Relaxed structures from a DFT study of Co on Ti's site in TiO2 (P42/mnm)

They can include metastable forms and reference structures, such as a clean host or a free molecule. Learned potentials proposed many of the starting structures, and made any amorphous part.

A periodic cell (CoO128Ti63, atomic moments summing to 1 μB), relaxed in r2SCAN with forces of up to 0.15 eV/Å left:
192
Lattice="-9.1927 -9.1927 0 9.1927 -9.1927 0 0 -9.1927 11.8124" pbc="T T T"
O -1.4 -15.184 -0.001
Ti 0.001 -13.788 0
O -3.195 -12.389 -0.001
O 1.399 -12.392 -0.001
O -5.989 -10.593 0
O -1.398 -10.59 0
O 3.197 -10.592 0
Ti -4.595 -9.191 0
Ti 0 -9.193 0
Ti 4.595 -9.196 -0.001
O -7.853 -7.855 0
O -3.198 -7.795 -0.001
O 1.397 -7.797 -0.001
O 5.989 -7.794 -0.001
O -6.02 -6.022 0
O -1.399 -5.995 0
O 3.195 -5.998 0
Ti -4.597 -4.597 0
Ti -0.002 -4.6 0
Ti 4.597 -4.598 0
O -3.173 -3.173 -0.001
O 1.4 -3.204 0
O -1.339 -1.339 0
Co 0 -0.001 0
O -0.883 -17.502 1.427
O -8.309 -10.076 1.426
Ti -2.282 -16.106 1.463
Ti 2.276 -16.109 1.48
O -3.695 -14.691 1.475
O 0.898 -14.695 1.474
O -5.499 -12.888 1.474
O -0.898 -12.89 1.477
O 3.698 -12.892 1.471
Ti -6.909 -11.478 1.464
Ti -2.298 -11.491 1.476
Ti 2.296 -11.489 1.478
Ti 6.914 -11.473 1.478
O -3.696 -10.091 1.477
O 0.899 -10.093 1.479
O 5.501 -10.091 1.473
O -5.502 -8.296 1.473
O -0.9 -8.293 1.479
O 3.696 -8.295 1.477
Ti -2.297 -6.898 1.477
Ti 2.298 -6.896 1.475
O -3.698 -5.495 1.471
O 0.898 -5.497 1.477
O -0.898 -3.692 1.473
Ti -0.001 -18.389 2.908
O -3.185 -16.998 2.946
O -1.387 -15.201 2.946
O 3.193 -15.194 2.942
Ti -4.596 -13.791 2.942
O -7.806 -12.378 2.944
O 5.999 -12.386 2.941
O -6.008 -10.581 2.945
O 1.396 -16.991 2.958
Ti 0 -13.792 2.952
Ti 4.596 -13.79 2.954
O -3.197 -12.39 2.951
O 1.399 -12.393 2.953
O -1.398 -10.591 2.954
O 3.2 -10.593 2.952
O 7.798 -10.589 2.958
Ti -4.599 -9.193 2.952
Ti 0 -9.193 2.962
Ti 4.599 -9.195 2.951
O -3.2 -7.793 2.952
O 1.397 -7.796 2.953
O -1.4 -5.993 2.952
O 3.196 -5.997 2.952
Ti -0.002 -4.595 2.952
O 0.898 -19.283 4.415
O -0.898 -17.488 4.416
O 3.697 -17.484 4.43
Ti -2.292 -16.093 4.425
Ti 2.303 -16.083 4.43
O -3.694 -14.691 4.425
O 0.903 -14.688 4.43
O 5.495 -14.688 4.429
O -5.498 -12.888 4.425
O -0.902 -12.893 4.427
O 3.697 -12.89 4.429
O 8.289 -12.892 4.43
Ti -6.899 -11.487 4.425
Ti -2.297 -11.49 4.427
Ti 2.296 -11.49 4.432
Ti 6.888 -11.498 4.43
O -3.7 -10.095 4.427
O 0.9 -10.093 4.436
O 5.495 -10.096 4.43
O -0.901 -8.293 4.435
O 3.699 -8.292 4.427
Ti -2.296 -6.896 4.431
Ti 2.297 -6.897 4.427
O 0.901 -5.494 4.426
O -1.4 -19.786 5.903
Ti -0.001 -18.386 5.888
O -3.197 -16.989 5.904
O 1.399 -16.987 5.904
O -5.995 -15.188 5.904
O -1.397 -15.189 5.905
O 3.198 -15.188 5.909
Ti -4.596 -13.789 5.899
Ti 0 -13.79 5.906
Ti 4.596 -13.79 5.913
O -7.796 -12.39 5.903
O -3.199 -12.392 5.903
O 1.396 -12.39 5.908
O 5.994 -12.392 5.908
O -5.996 -10.591 5.904
O -1.4 -10.593 5.908
O 3.196 -10.59 5.908
Ti -4.597 -9.193 5.906
Ti -0.001 -9.193 5.924
Ti 4.596 -9.193 5.906
O -3.197 -7.796 5.907
O 1.4 -7.793 5.909
O -1.397 -5.997 5.908
Ti 0 -4.597 5.906
O -0.901 -22.086 7.385
Ti -2.297 -20.682 7.385
Ti 2.296 -20.683 7.38
O -3.7 -19.288 7.385
O 0.9 -19.287 7.376
O -5.496 -17.483 7.382
O -0.9 -17.486 7.376
O 3.7 -17.485 7.385
Ti -6.889 -16.082 7.382
Ti -2.297 -16.09 7.38
Ti 2.297 -16.09 7.384
Ti 6.9 -16.094 7.387
O -8.29 -14.688 7.382
O -3.698 -14.689 7.383
O 0.902 -14.686 7.385
O 5.498 -14.692 7.387
O -5.496 -12.891 7.383
O -0.903 -12.891 7.382
O 3.694 -12.888 7.387
Ti -2.303 -11.496 7.381
Ti 2.293 -11.486 7.388
O -3.697 -10.096 7.382
O 0.898 -10.091 7.396
O -0.899 -8.296 7.395
Ti 0.002 -22.984 8.86
O -3.197 -21.582 8.86
O 1.4 -21.586 8.859
O -1.398 -19.783 8.858
O 3.2 -19.786 8.859
Ti -4.6 -18.385 8.86
Ti 0 -18.386 8.85
Ti 4.599 -18.387 8.86
O -7.798 -16.991 8.854
O -3.2 -16.986 8.859
O 1.398 -16.989 8.858
O 6.008 -16.999 8.866
O -6 -15.194 8.871
O -1.4 -15.186 8.859
O 3.196 -15.19 8.86
O 7.806 -15.202 8.867
Ti -4.596 -13.789 8.858
Ti -0.001 -13.788 8.86
Ti 4.596 -13.79 8.869
O -3.193 -12.385 8.87
O 1.387 -12.378 8.866
O -1.396 -10.589 8.853
O 3.185 -10.581 8.866
Ti 0.003 -9.193 8.906
O 0.898 -23.888 10.339
O -0.898 -22.082 10.334
O 3.698 -22.084 10.341
Ti -2.298 -20.684 10.336
Ti 2.297 -20.681 10.334
O -3.696 -19.284 10.335
O 0.899 -19.286 10.333
O 5.501 -19.284 10.338
O -5.502 -17.488 10.338
O -0.9 -17.486 10.333
O 3.696 -17.488 10.335
Ti -6.914 -16.106 10.332
Ti -2.296 -16.09 10.334
Ti 2.298 -16.088 10.336
Ti 6.91 -16.102 10.347
O -3.698 -14.688 10.341
O 0.898 -14.69 10.335
O 5.498 -14.692 10.337
O -0.898 -12.884 10.338
O 3.694 -12.888 10.337
Ti -2.277 -11.472 10.331
Ti 2.285 -11.478 10.349
O 8.309 -17.504 10.387
O 0.883 -10.078 10.385

A periodic cell (CoO52Ti25, charge +1, net moment 2 μB), relaxed in HSE06 with forces of up to 0.10 eV/Å left:
78
Lattice="9.1927 0 -2.9531 0 4.5963 -8.8593 4.5963 9.1927 0" pbc="T T T"
O 8.338 5.457 -10.435
Ti 6.883 6.912 -10.351
O 10.095 8.31 -10.34
O 8.307 10.097 -10.333
Ti 11.509 11.521 -10.333
O 10.084 12.894 -10.338
Ti 4.603 4.601 -8.86
O 1.363 5.957 -8.859
O 6.031 5.986 -8.875
O 10.586 5.986 -8.867
O 3.165 7.757 -8.864
O 7.804 7.772 -8.875
Ti 4.571 9.185 -8.864
Ti 9.211 9.201 -8.856
O 5.998 10.583 -8.857
O 10.617 10.61 -8.856
O 7.792 12.383 -8.856
O 12.409 12.399 -8.866
Ti 9.186 4.592 -8.823
O 5.458 12.926 -7.479
O 5.499 3.697 -7.375
O 3.716 5.49 -7.388
O 8.306 5.486 -7.388
Ti 2.281 6.869 -7.389
Ti 6.896 6.906 -7.39
O 5.486 8.288 -7.388
O 10.092 8.301 -7.382
O 3.701 10.073 -7.384
O 8.31 10.085 -7.386
O 12.903 10.079 -7.371
Ti 6.906 11.469 -7.404
Ti 11.484 11.483 -7.362
O 3.166 3.2 -5.922
O 7.808 3.177 -5.885
Ti 4.606 4.613 -5.91
Ti 9.205 4.604 -5.885
O 6.005 6 -5.903
O 10.609 6.014 -5.899
O 3.184 7.775 -5.913
O 7.788 7.788 -5.908
Ti 4.584 9.187 -5.923
Ti 9.193 9.174 -5.902
O 5.985 10.612 -5.926
O 10.627 10.588 -5.889
Ti 2.315 2.299 -4.452
Ti 6.889 2.319 -4.408
O 0.891 3.71 -4.44
O 5.483 3.704 -4.426
O 10.092 3.716 -4.425
O 3.701 5.489 -4.431
O 8.306 5.501 -4.423
Ti 2.303 6.894 -4.429
Ti 6.899 6.883 -4.424
Ti 11.514 6.916 -4.425
O 5.487 8.302 -4.423
O 10.077 8.299 -4.425
O 8.295 10.092 -4.436
O 8.334 0.865 -4.332
O 6.002 1.405 -2.954
O 3.176 3.179 -2.955
O 7.796 3.205 -2.953
Ti 4.583 4.591 -2.954
O 12.43 7.832 -2.952
Ti 4.617 9.188 -2.98
O 1.385 1.391 -2.947
Ti 9.224 4.601 -2.946
O 5.988 6.016 -2.938
O 10.628 6.032 -2.948
O 3.206 7.802 -2.947
O 7.763 7.801 -2.938
Ti 9.188 9.183 -2.949
O 3.709 0.895 -1.474
Ti 2.286 2.269 -1.482
O 5.483 3.694 -1.478
O 3.698 5.48 -1.472
Ti 6.906 6.875 -1.461
O 5.454 8.333 -1.38
Co 0.002 0.001 0

A periodic cell (CoO52Ti25, net moment 1 μB), relaxed in HSE06 with forces of up to 0.16 eV/Å left:
78
Lattice="9.1927 0 -2.9531 0 4.5963 -8.8593 4.5963 9.1927 0" pbc="T T T"
O 8.324 5.469 -10.378
Ti 6.917 6.873 -10.35
O 10.092 8.304 -10.34
O 8.312 10.094 -10.337
Ti 11.521 11.515 -10.327
O 10.092 12.901 -10.337
Co 0.002 4.596 -8.858
Ti 4.602 4.597 -8.856
Ti 9.194 4.588 -8.89
O 1.34 5.935 -8.859
O 6.019 5.991 -8.866
O 10.591 5.995 -8.853
O 3.158 7.749 -8.862
O 7.799 7.779 -8.866
Ti 4.589 9.174 -8.851
Ti 9.197 9.205 -8.865
O 6.002 10.585 -8.861
O 10.611 10.609 -8.863
O 7.79 12.377 -8.861
O 12.398 12.393 -8.849
O 0.873 3.722 -7.423
O 5.49 3.701 -7.377
O 3.703 5.486 -7.386
O 8.304 5.491 -7.381
Ti 2.272 6.868 -7.379
Ti 6.907 6.896 -7.39
O 5.482 8.291 -7.387
O 10.093 8.304 -7.383
O 3.702 10.083 -7.385
O 8.306 10.088 -7.385
O 12.891 10.082 -7.38
Ti 6.875 11.499 -7.398
Ti 11.495 11.48 -7.37
O 3.178 3.194 -5.916
O 7.802 3.182 -5.895
Ti 4.606 4.601 -5.899
Ti 9.199 4.603 -5.923
O 6.004 6 -5.903
O 10.609 6.012 -5.895
O 3.185 7.777 -5.916
O 7.789 7.788 -5.907
Ti 4.588 9.188 -5.888
Ti 9.193 9.188 -5.911
O 5.991 10.607 -5.916
O 10.615 10.594 -5.896
Ti 2.301 2.305 -4.444
Ti 6.921 2.288 -4.414
O 0.901 3.708 -4.432
O 5.487 3.701 -4.426
O 10.091 3.706 -4.425
O 3.7 5.486 -4.429
O 8.311 5.498 -4.425
Ti 2.304 6.894 -4.43
Ti 6.887 6.896 -4.425
Ti 11.52 6.914 -4.435
O 5.489 8.298 -4.43
O 10.09 8.303 -4.426
O 8.302 10.089 -4.435
O 12.92 10.066 -4.388
O 1.395 1.396 -2.962
O 6.004 1.412 -2.95
O 7.791 3.203 -2.951
Ti 9.204 4.609 -2.959
O 3.203 7.793 -2.959
O 12.453 7.854 -2.951
Ti 9.189 9.189 -2.954
O 3.181 3.179 -2.948
Ti 4.599 4.582 -2.945
O 5.994 6.01 -2.945
O 10.636 6.04 -2.949
O 7.774 7.798 -2.946
Ti 4.607 9.195 -2.917
O 3.701 0.888 -1.474
Ti 2.274 2.275 -1.488
O 5.48 3.695 -1.474
O 3.701 5.485 -1.472
Ti 6.88 6.905 -1.462
O 5.468 8.32 -1.434

A periodic cell (CoO52Ti25, charge -1), relaxed in HSE06 with forces of up to 0.16 eV/Å left:
78
Lattice="9.1927 0 -2.9531 0 4.5963 -8.8593 4.5963 9.1927 0" pbc="T T T"
O 8.305 5.485 -10.352
Ti 11.534 11.52 -10.354
Ti 6.937 6.854 -10.349
O 10.086 8.307 -10.338
O 8.309 10.093 -10.338
O 10.088 12.902 -10.337
Ti 4.602 4.593 -8.853
Ti 9.194 4.592 -8.931
O 1.38 5.977 -8.857
O 6.01 5.996 -8.86
O 10.592 5.997 -8.854
O 3.171 7.764 -8.859
O 7.793 7.785 -8.861
Ti 4.601 9.168 -8.851
Ti 9.194 9.219 -8.865
O 5.998 10.589 -8.858
O 10.603 10.605 -8.86
O 7.79 12.383 -8.858
O 12.394 12.388 -8.856
O 0.889 3.705 -7.396
O 5.49 3.702 -7.379
O 3.704 5.484 -7.381
O 8.3 5.494 -7.384
Ti 2.262 6.862 -7.392
Ti 6.912 6.893 -7.387
O 5.485 8.292 -7.383
O 10.091 8.303 -7.383
O 3.706 10.08 -7.381
O 8.302 10.088 -7.383
O 12.893 10.085 -7.381
Ti 6.855 11.517 -7.386
Ti 11.502 11.472 -7.385
O 3.187 3.192 -5.907
O 7.799 3.189 -5.907
Ti 4.609 4.594 -5.895
Ti 9.204 4.614 -5.935
O 6.002 5.999 -5.904
O 10.603 6.007 -5.904
O 3.191 7.784 -5.906
O 7.79 7.79 -5.907
Ti 4.584 9.178 -5.875
Ti 9.189 9.196 -5.917
O 5.996 10.603 -5.905
O 10.604 10.596 -5.904
Ti 2.295 2.312 -4.427
Ti 6.942 2.271 -4.429
O 0.9 3.705 -4.433
O 5.49 3.701 -4.429
O 10.088 3.708 -4.43
O 3.703 5.486 -4.429
O 8.307 5.498 -4.429
Ti 2.305 6.894 -4.43
Ti 6.882 6.9 -4.427
Ti 11.529 6.92 -4.419
O 5.493 8.296 -4.425
O 10.088 8.305 -4.431
O 8.303 10.087 -4.432
O 12.903 10.084 -4.414
O 1.399 1.4 -2.956
O 6.004 1.406 -2.955
O 3.19 3.184 -2.951
O 7.795 3.199 -2.955
Ti 9.193 4.613 -2.962
O 10.621 6.025 -2.953
O 3.2 7.791 -2.957
O 7.784 7.793 -2.952
O 12.414 7.813 -2.953
Ti 9.189 9.193 -2.956
Ti 4.603 4.569 -2.943
O 6.001 6.004 -2.949
Ti 4.605 9.191 -2.874
O 3.704 0.888 -1.475
Ti 2.262 2.272 -1.464
O 5.483 3.696 -1.474
O 3.706 5.483 -1.474
Ti 6.86 6.922 -1.461
O 5.489 8.302 -1.461
Co 0.003 0 0

A periodic cell (CoO52Ti25, charge -3, net moment 2 μB), relaxed in HSE06:
78
Lattice="9.1927 0 -2.9531 0 4.5963 -8.8593 4.5963 9.1927 0" pbc="T T T"
Ti 6.934 6.849 -10.351
Ti 11.52 11.494 -10.367
O 10.074 8.296 -10.333
O 8.299 10.08 -10.343
O 10.086 12.898 -10.327
O 8.244 5.528 -10.226
Co 0.002 4.596 -8.859
Ti 9.213 4.596 -8.933
O 1.453 6.039 -8.877
O 10.593 5.992 -8.917
O 3.214 7.81 -8.876
Ti 4.614 9.157 -8.858
Ti 9.197 9.213 -8.861
O 6.003 10.61 -8.86
O 10.585 10.594 -8.852
O 7.782 12.39 -8.859
O 12.38 12.378 -8.856
Ti 4.609 4.61 -8.849
O 5.977 6.013 -8.838
O 7.773 7.805 -8.844
O 5.493 3.698 -7.402
O 3.707 5.477 -7.381
O 8.309 5.511 -7.366
Ti 2.272 6.881 -7.383
Ti 6.931 6.897 -7.386
O 5.501 8.31 -7.386
O 10.057 8.328 -7.377
O 3.715 10.095 -7.382
O 8.289 10.089 -7.377
O 12.886 10.081 -7.402
Ti 6.865 11.507 -7.364
Ti 11.494 11.497 -7.397
O 0.935 3.644 -7.272
O 3.209 7.8 -5.958
O 3.219 3.175 -5.891
O 7.774 3.208 -5.932
Ti 4.595 4.592 -5.88
Ti 9.224 4.62 -5.931
O 6.009 5.997 -5.911
O 10.585 5.988 -5.854
O 7.785 7.791 -5.901
Ti 4.569 9.169 -5.88
Ti 9.2 9.197 -5.931
O 6.02 10.58 -5.879
O 10.574 10.614 -5.92
O 12.859 10.144 -4.539
Ti 2.3 2.292 -4.415
Ti 6.929 2.281 -4.447
O 0.907 3.707 -4.41
O 5.504 3.7 -4.435
O 10.079 3.693 -4.429
O 3.737 5.461 -4.434
O 8.292 5.478 -4.426
Ti 2.301 6.894 -4.429
Ti 6.863 6.892 -4.426
Ti 11.522 6.907 -4.429
O 5.485 8.278 -4.446
O 10.087 8.311 -4.43
O 8.301 10.09 -4.41
O 1.413 1.41 -2.955
O 6.012 1.398 -2.952
O 3.209 3.195 -2.959
O 7.791 3.178 -2.952
Ti 4.597 4.575 -2.951
Ti 9.179 4.63 -2.953
O 6.021 5.983 -2.968
O 7.817 7.775 -2.974
Ti 9.183 9.178 -2.962
O 10.579 5.978 -2.936
O 12.34 7.75 -2.935
O 3.2 7.796 -2.895
Ti 4.582 9.191 -2.878
O 5.55 8.26 -1.586
O 3.708 0.89 -1.484
O 5.495 3.709 -1.469
O 3.719 5.492 -1.479
Ti 6.86 6.937 -1.46
Ti 2.273 2.294 -1.445

A periodic cell (CoO52Ti25, charge -1, net moment 2 μB), relaxed in HSE06 with forces of up to 0.20 eV/Å left:
78
Lattice="9.1927 0 -2.9531 0 4.5963 -8.8593 4.5963 9.1927 0" pbc="T T T"
O 8.305 5.483 -10.355
Ti 11.509 11.493 -10.359
Ti 6.914 6.873 -10.347
O 10.086 8.302 -10.333
O 8.296 10.083 -10.333
O 10.08 12.892 -10.335
Co 0.002 4.596 -8.859
Ti 4.605 4.593 -8.856
Ti 9.194 4.59 -8.931
O 6.009 5.994 -8.864
O 10.601 6.002 -8.864
O 1.464 6.058 -8.857
O 3.215 7.81 -8.858
O 7.792 7.778 -8.863
Ti 9.203 9.212 -8.867
O 6.006 10.605 -8.856
O 7.789 12.386 -8.857
O 12.384 12.381 -8.864
Ti 4.604 9.177 -8.842
O 10.588 10.588 -8.84
O 0.888 3.705 -7.401
O 5.494 3.703 -7.381
O 3.715 5.495 -7.382
O 8.295 5.487 -7.39
Ti 2.288 6.89 -7.396
Ti 6.913 6.895 -7.391
O 5.499 8.3 -7.38
O 10.083 8.296 -7.379
O 3.707 10.084 -7.376
O 8.296 10.081 -7.38
O 12.9 10.091 -7.376
Ti 6.88 11.5 -7.374
Ti 11.501 11.473 -7.387
O 3.191 3.2 -5.908
O 7.793 3.182 -5.905
Ti 4.608 4.601 -5.901
Ti 9.203 4.61 -5.94
O 6.003 6.004 -5.903
O 10.589 5.991 -5.923
O 3.203 7.798 -5.888
O 7.79 7.785 -5.908
Ti 4.586 9.181 -5.872
Ti 9.19 9.188 -5.908
O 5.999 10.606 -5.906
O 10.603 10.589 -5.904
Ti 2.295 2.314 -4.428
Ti 6.916 2.287 -4.435
O 0.892 3.699 -4.436
O 5.497 3.707 -4.431
O 10.086 3.706 -4.435
O 3.709 5.494 -4.433
O 8.295 5.488 -4.431
Ti 2.303 6.893 -4.429
Ti 6.881 6.896 -4.422
Ti 11.505 6.894 -4.418
O 5.498 8.302 -4.421
O 10.078 8.294 -4.43
O 8.299 10.087 -4.43
O 12.905 10.083 -4.411
O 6.004 1.402 -2.954
O 3.203 3.2 -2.97
O 7.789 3.184 -2.956
Ti 9.19 4.608 -2.968
O 10.579 5.979 -2.954
O 12.328 7.73 -2.954
Ti 9.186 9.193 -2.955
O 1.41 1.409 -2.947
Ti 4.593 4.575 -2.944
O 6 6.01 -2.948
O 3.193 7.788 -2.949
O 7.785 7.795 -2.949
Ti 4.605 9.194 -2.877
O 3.713 0.897 -1.477
Ti 2.284 2.297 -1.454
O 5.496 3.707 -1.478
O 3.707 5.486 -1.479
Ti 6.882 6.907 -1.466
O 5.488 8.305 -1.457

A periodic cell (CoO52Ti25, charge -1, net moment 4 μB), relaxed in HSE06 with forces of up to 0.11 eV/Å left:
78
Lattice="9.1927 0 -2.9531 0 4.5963 -8.8593 4.5963 9.1927 0" pbc="T T T"
O 8.278 5.513 -10.272
Ti 6.933 6.859 -10.342
O 10.087 8.294 -10.335
O 8.31 10.08 -10.34
Ti 11.515 11.501 -10.344
O 10.091 12.9 -10.332
Co 0.002 4.595 -8.859
Ti 4.6 4.605 -8.855
Ti 9.195 4.59 -8.896
O 1.396 5.988 -8.858
O 10.599 6.001 -8.854
O 3.187 7.781 -8.858
O 7.784 7.796 -8.851
Ti 4.599 9.173 -8.854
Ti 9.188 9.213 -8.867
O 6 10.602 -8.858
O 10.598 10.602 -8.865
O 7.782 12.386 -8.861
O 12.385 12.387 -8.859
O 5.993 6.007 -8.849
O 5.486 3.706 -7.388
O 3.698 5.485 -7.381
O 8.302 5.495 -7.366
Ti 2.282 6.884 -7.387
Ti 6.907 6.896 -7.389
O 5.488 8.3 -7.387
O 10.091 8.299 -7.382
O 3.705 10.092 -7.386
O 8.309 10.081 -7.381
O 12.893 10.088 -7.399
Ti 6.866 11.516 -7.385
Ti 11.49 11.481 -7.38
O 0.919 3.678 -7.318
O 3.203 3.184 -5.896
O 7.782 3.2 -5.916
Ti 4.607 4.595 -5.894
Ti 9.196 4.6 -5.924
O 6.003 6 -5.905
O 10.602 6.004 -5.902
O 3.191 7.784 -5.91
O 7.79 7.789 -5.906
Ti 4.595 9.19 -5.887
Ti 9.19 9.193 -5.917
O 6.011 10.588 -5.895
O 10.591 10.605 -5.915
O 12.875 10.111 -4.493
Ti 2.306 2.306 -4.434
Ti 6.929 2.271 -4.427
O 0.9 3.701 -4.413
O 5.484 3.708 -4.43
O 10.088 3.697 -4.425
O 3.702 5.49 -4.43
O 8.306 5.488 -4.425
Ti 2.303 6.893 -4.43
Ti 6.887 6.894 -4.425
Ti 11.511 6.902 -4.426
O 5.491 8.294 -4.445
O 10.095 8.304 -4.431
O 8.307 10.084 -4.424
O 1.408 1.402 -2.953
O 6.011 1.402 -2.951
O 7.794 3.186 -2.954
Ti 9.194 4.612 -2.957
O 6.01 5.992 -2.96
O 10.606 6.008 -2.954
O 3.195 7.788 -2.958
O 7.8 7.782 -2.962
O 12.397 7.8 -2.953
Ti 9.192 9.183 -2.956
O 3.195 3.186 -2.947
Ti 4.608 4.574 -2.943
Ti 4.603 9.196 -2.913
O 3.702 0.889 -1.48
Ti 2.278 2.289 -1.469
O 5.483 3.709 -1.472
O 3.706 5.495 -1.477
Ti 6.863 6.923 -1.47
O 5.516 8.275 -1.54

A periodic cell (CoO52Ti25, charge +1, net moment 4 μB), relaxed in HSE06 with forces of up to 0.16 eV/Å left:
78
Lattice="9.1927 0 -2.9531 0 4.5963 -8.8593 4.5963 9.1927 0" pbc="T T T"
O 8.347 5.446 -10.476
Ti 6.832 6.959 -10.354
Ti 11.491 11.507 -10.354
O 10.097 8.308 -10.331
O 8.297 10.084 -10.325
O 10.073 12.884 -10.338
Ti 4.611 4.583 -8.867
O 6.03 5.984 -8.88
O 10.593 5.988 -8.878
O 1.475 6.067 -8.861
O 3.221 7.813 -8.864
O 7.804 7.764 -8.877
Ti 4.569 9.204 -8.852
Ti 9.248 9.179 -8.855
O 6.009 10.588 -8.857
O 7.808 12.379 -8.855
O 12.399 12.392 -8.878
Ti 9.188 4.585 -8.819
O 10.6 10.584 -8.827
O 5.453 12.933 -7.514
O 5.505 3.699 -7.374
O 3.731 5.501 -7.388
O 8.304 5.476 -7.406
Ti 2.304 6.879 -7.407
Ti 6.899 6.907 -7.399
O 5.499 8.296 -7.382
O 10.085 8.29 -7.376
O 3.702 10.072 -7.374
O 8.302 10.076 -7.38
O 12.915 10.084 -7.354
Ti 6.949 11.425 -7.395
Ti 11.487 11.479 -7.365
O 3.173 3.206 -5.922
O 7.803 3.171 -5.884
Ti 4.604 4.624 -5.931
Ti 9.208 4.614 -5.881
O 6.004 6.005 -5.902
O 10.588 5.992 -5.925
O 3.204 7.796 -5.886
O 7.789 7.782 -5.91
Ti 4.584 9.175 -5.929
Ti 9.192 9.163 -5.88
O 5.99 10.617 -5.926
O 10.622 10.582 -5.89
O 0.88 3.704 -4.455
Ti 2.311 2.307 -4.447
Ti 6.845 2.362 -4.416
O 5.491 3.712 -4.432
O 10.091 3.717 -4.436
O 3.707 5.499 -4.437
O 8.294 5.492 -4.429
Ti 2.301 6.894 -4.429
Ti 6.895 6.882 -4.413
Ti 11.491 6.909 -4.407
O 5.49 8.312 -4.405
O 10.063 8.287 -4.424
O 8.29 10.09 -4.438
O 8.34 0.856 -4.298
O 5.986 1.409 -2.955
O 3.193 3.205 -2.984
O 7.785 3.2 -2.953
Ti 4.545 4.612 -2.957
Ti 9.225 4.584 -2.957
O 12.318 7.721 -2.951
Ti 4.612 9.198 -2.986
O 1.396 1.398 -2.935
O 5.989 6.024 -2.935
O 10.573 5.977 -2.949
O 3.199 7.8 -2.936
O 7.765 7.804 -2.933
Ti 9.181 9.203 -2.944
O 3.721 0.904 -1.474
Ti 2.301 2.281 -1.458
O 5.494 3.707 -1.486
O 3.697 5.481 -1.48
Ti 6.956 6.833 -1.459
O 5.446 8.343 -1.34
Co 0.001 0 0

A periodic cell (CoO52Ti25, charge -2, net moment 1 μB), relaxed in HSE06:
78
Lattice="9.1927 0 -2.9531 0 4.5963 -8.8593 4.5963 9.1927 0" pbc="T T T"
Ti 11.517 11.491 -10.37
O 8.272 5.516 -10.281
Ti 6.935 6.849 -10.343
O 10.085 8.292 -10.329
O 8.3 10.07 -10.335
O 10.08 12.891 -10.329
Ti 9.198 4.584 -8.956
Ti 4.599 4.592 -8.852
O 5.987 6.006 -8.852
O 10.603 6 -8.859
O 1.469 6.058 -8.855
O 3.216 7.814 -8.856
O 7.776 7.789 -8.852
Ti 9.198 9.214 -8.871
O 6.004 10.604 -8.855
O 7.789 12.385 -8.858
O 12.375 12.379 -8.866
Co 4.597 13.785 -8.858
Ti 4.612 9.174 -8.839
O 10.582 10.586 -8.843
O 5.487 3.706 -7.386
O 3.705 5.489 -7.377
O 8.291 5.489 -7.376
Ti 2.28 6.881 -7.402
Ti 6.916 6.887 -7.392
O 5.493 8.303 -7.38
O 10.086 8.288 -7.378
O 3.705 10.088 -7.374
O 8.3 10.071 -7.379
O 12.895 10.094 -7.39
Ti 6.864 11.509 -7.369
Ti 11.504 11.468 -7.393
O 0.925 3.67 -7.326
O 3.207 3.182 -5.894
O 7.774 3.194 -5.916
Ti 4.606 4.591 -5.892
Ti 9.201 4.61 -5.949
O 6 6.001 -5.903
O 10.587 5.986 -5.923
O 3.202 7.797 -5.887
O 7.788 7.781 -5.906
Ti 4.582 9.176 -5.861
Ti 9.189 9.19 -5.918
O 6.016 10.588 -5.894
O 10.583 10.6 -5.916
O 12.865 10.111 -4.484
Ti 2.289 2.309 -4.419
Ti 6.931 2.27 -4.441
O 0.892 3.69 -4.423
O 5.488 3.712 -4.432
O 10.084 3.695 -4.435
O 3.703 5.494 -4.433
O 8.296 5.479 -4.431
Ti 2.303 6.888 -4.429
Ti 6.873 6.898 -4.423
Ti 11.51 6.896 -4.411
O 5.497 8.295 -4.432
O 10.083 8.294 -4.434
O 8.302 10.077 -4.424
O 6.001 1.397 -2.953
O 3.206 3.197 -2.968
O 7.785 3.177 -2.956
Ti 9.182 4.606 -2.972
O 6.013 5.992 -2.958
O 10.572 5.968 -2.955
O 12.32 7.724 -2.955
O 3.186 7.782 -2.952
O 7.803 7.776 -2.958
Ti 9.19 9.19 -2.956
O 1.413 1.404 -2.945
Ti 4.598 4.567 -2.935
Ti 4.603 9.191 -2.849
O 3.708 0.892 -1.482
O 5.487 3.713 -1.474
O 3.703 5.491 -1.482
Ti 6.865 6.922 -1.468
O 5.519 8.265 -1.529
Ti 2.276 2.294 -1.443
